Calculated properties

At the rev-vdW-DF2 level, Pt₃Cd₃Ga₂ (Pmm2) shows a DOS within ~0.2 eV of EF of 0.335 states/eV per atom.
At the DFT (PBE) level, Ni₂PtPd (I4/mmm) shows a DOS within ~0.2 eV of EF of 1.503 states/eV per atom, a Fermi velocity averaged over the Fermi surface of 2.547 10⁵ m/s, an electron spin polarization in an energy window around EF of -66.22 %, a maximum atom-resolved spin moment of 0.765 Bohr magnetons, an intraband plasma frequency ωp (isotropic average) of 5.977 eV and a Drude plasma frequency for light polarized in the basal plane of 6.112 eV.
In experiments on LuNi2B2C (I4/mmm) at ambient pressure, the band gap is 0 eV (a metal, no gap). According to DFT (PBE), LuNi2B2C (I4/mmm) (at 4 GPa) has a calculated band gap Eg of 0.0 eV.
At the PET-OMat-S (machine-learned potential) level, TiAl₂ (Cmmm) ([100] axis strained uniaxially by +1.2%) (remark: without LO-TO splitting) shows a top zone-centre optical mode of 345 cm⁻¹.